Simulation summary

| crystal | symmetry | case | method | result | observed |
|---|---|---|---|---|---|
| tetragonal PtTaSi | P4/nmm | - | PBE | net magnetic moment 0.0 μB/atom | - |
| orthorhombic MoVZr | Imma | - | PBE | formation energy -0.1 eV/atom | - |
| hexagonal Ru3Ta | P63/mmc | - | PBE | bulk modulus 276 GPa | - |
| orthorhombic NiFeO4H2 | Fdd2 | - | r2SCAN | volume 8 Å³/atom | - |
| LiBi3O6 | P21/c | - | r²SCAN+D4 | net magnetic moment 0.0 μB/atom | - |
| demicheleite-(I) (BiSI) | - | - | an optimally tuned hybrid with spin-orbit coupling | computed band gap 1.9 eV | band gap = 1.63 eV (band-edge photoluminescence peak at room temperature) |
| triclinic Ti3Mn4Li9O16 | P-1 | - | r2SCAN | volume 9 Å³/atom | - |
| rocksalt EuTe | - | - | PBE | largest atomic moment 6.85 μB; magnetisation 1.17 T; size of the spin polarisation at Fermi level 92 %; lead of parallel spins over the best other order 11 meV per magnetic atom | ordered moment = 6.94 μB (NaCl type, for Eu, extrapolated to 0 K) |
| potarite (HgPd) | - | - | r2SCAN | density 14.57 g/cm³; energy above competing phases -24 meV/atom; cohesive energy 2.51 eV/atom; states at Fermi level 0.25 per eV per atom | density = 14.88 g/cm³ (potarite, measured on natural mineral) |
| tetragonal Cu2BaO3 | I41/amd | - | r2SCAN | density 6.02 g/cm³; energy above competing phases 37 meV/atom; cohesive energy 4.52 eV/atom | - |
| TiVF6 | P312 | - | r²SCAN+U | density 3.58 g/cm³; energy above competing phases 18 meV/atom | - |
| orthorhombic NiTc5Y3Si6 | F222 | - | PET-OMAD, Reuss's bound at 300 K (on a structure that the potential relaxed and DFT didn't) | Reuss bulk modulus at 300 K by a learned potential 138 GPa | - |
| trigonal TlCrS2O8 | P-3m1 | - | r2SCAN | density 4.15 g/cm³; cohesive energy 4.46 eV/atom | - |
| Lu(OH)F2 | Pnma | - | r2SCAN | density 7.41 g/cm³; energy above competing phases 84 meV/atom; cohesive energy 5.49 eV/atom | - |
| cubic AlSc3O | Pm-3m | - | PBE | density 3.50 g/cm³; cohesive energy 5.24 eV/atom; states at Fermi level 0.68 per eV per atom | - |
| tetragonal ReNaO4 | I41/amd | - | r²SCAN+rVV10 | formation energy -2.0 eV/atom | ReNaO4 (I41/a): formation enthalpy = -249.4 kcal/mol (298 K) |
| tetragonal Cu3MnAs | P4/nmm | - | r²SCAN+rVV10 | largest atomic moment 3.80 μB; magnetisation 0.00 T; size of the spin polarisation at Fermi level 0.0 %; lead of parallel spins over the best other order -122.1 meV per magnetic atom | - |
| monoclinic VCaF5 | C2/c | - | r²SCAN+U | formation energy -3.7 eV/atom | - |
| rhombohedral ZrUSc3S5 | R3m | - | r²SCAN+rVV10 | volume 18 Å³/atom | - |
| monoclinic CrFeBi2O6 | C2/m | - | r²SCAN+U | net magnetic moment 0.0 μB/atom | - |
| rhombohedral GaAgTl2F6 | R-3 | - | HSE06 | computed band gap 4.8 eV | - |
| triclinic Pt2C2O2Cl3 | P1 | nonmagnetic calculation | r²SCAN+D4 | volume 20 Å³/atom | - |
| hexagonal LaC6 | P63/mmc | - | r2SCAN | net magnetic moment 0.0 μB/atom | - |
| tetragonal BiTl | P4/mmm | - | r2SCAN | density 10.79 g/cm³; cohesive energy 2.16 eV/atom; states at Fermi level 0.519 per eV per atom | - |
| Gd5Rh3 | P63/mcm | - | r2SCAN | density 9.54 g/cm³; energy above competing phases 20 meV/atom; cohesive energy 5.19 eV/atom; states at Fermi level 0.59 per eV per atom | - |
| NaCl-type BaO | - | - | DD-r²SCANH with spin-orbit coupling | computed band gap 4.3 eV | band gap = 3.95 eV |
| tetragonal V2OCl2 | I4/mmm | - | r2SCAN | density 3.39 g/cm³; energy above competing phases 214 meV/atom; cohesive energy 4.67 eV/atom | - |
| cubic RbGeI3 | Pm-3m | - | HSE06 | computed least direct gap 0.63 eV | - |
| TlNp2O6 | P4bm | - | r2SCAN | formation energy -2.8 eV/atom | - |
| monoclinic Lu9Tl2Na3K4O18 | C2/m | - | r²SCANh | volume 15 Å³/atom | - |
| MnPO4 | C2221 | - | r²SCAN+rVV10 | net magnetic moment 0.0 μB/atom | - |
| NiCoMoO6 | P312 | - | r²SCAN+U | formation energy -1.3 eV/atom | - |